[PET-OMAD-S (machine-learned potential)] orthorhombic ordered TiMo0.5W0.5Ag3Al3 [Fmmm, orthorhombic]: volume = 15.9 Å³ per atom
[HSE] hexagonal GdPdSn [P-62m, hexagonal]: volume = 22.1 Å³ per atom [experiment: GdPdSn (Pnma): volume = 22.08 Å³/atom (diffraction)]
[HSE] Nb4CoNi5Al2 [Amm2]: volume = 13.2 Å³ per atom
[GGA-PBEsol] tetragonal FeGa3 [P42/mnm, tetragonal]: volume = 15.4 Å³ per atom [experiment: volume = 16.12 Å³/atom (diffraction)]
[HSE] cubic BaF2 [Fm-3m, cubic]: volume = 19.9 Å³ per atom [experiment: volume = 19.86 Å³/atom (diffraction)]
[GGA-PBEsol] tetragonal SrCaAg [I4mm, tetragonal]: volume = 32.4 Å³ per atom
[GGA-PBEsol] Na4AlGa3P4H4 [Cm]: volume = 17.0 Å³ per atom
[HSE] monoclinic Sc3AsS2 [C2/m, monoclinic]: volume = 18.4 Å³ per atom
[PET-OMat-S+D3(BJ) (machine-learned potential)] Zr2TiS3Se3 [Cm]: volume = 22.1 Å³ per atom
[PET-MAD-S 1.6 (machine-learned potential)] orthorhombic ordered Sc0.4Ga0.2Al0.4N [F222, orthorhombic]: volume = 12.1 Å³ per atom
[GFN1-xTB (tight binding)] orthorhombic SnCSi6 [I212121, orthorhombic]: volume = 19.4 Å³ per atom
[r2SCAN+rVV10] orthorhombic ordered Mg0.5Zn0.5Se [Pna21, orthorhombic]: volume = 24.2 Å³ per atom